DFT results

compound, symmetry, case, method, volume per atom [Å3/atom], measured
B3P2Sb, "Imm2, #44", -, PBE+D3(BJ), 13, -
cubic perovskite SrTiO3, -, -1.6% uniaxial strain parallel to [111], rigid-ion Morse (force field), 12, unstrained SrTiO3 (Pm-3m): volume = 11.85 Å³/atom (diffraction)
Pb3Hf2O7, I4/mmm, -, PBEsol, 15, -
GaYSb2 (gallium yttrium antimonide), "P3m1, #156", -, PET-MAD-S 1.6+D3(BJ) (machine-learned potential), 35, -
ordered Ga0.5Al0.5N, "P3m1, #156", -, PBEsol, 11, -
TiO2 (titanium oxide), "P4_2/nmc, #137", pressure: 16 GPa, PBEsol+U, 9, TiO2 (P42/mnm) at ambient pressure: volume = 10.41 Å³/atom (diffraction)
ordered Sn0.5Si0.5O2, "I4_1md, #109", (001) plane strained biaxially by -2.4%, r2SCAN, 10, -
ZrV3O8 (zirconium vanadium oxide), "C2/m, #12", -1% uniaxial strain parallel to [010], PET-OMat-S (machine-learned potential), 11, -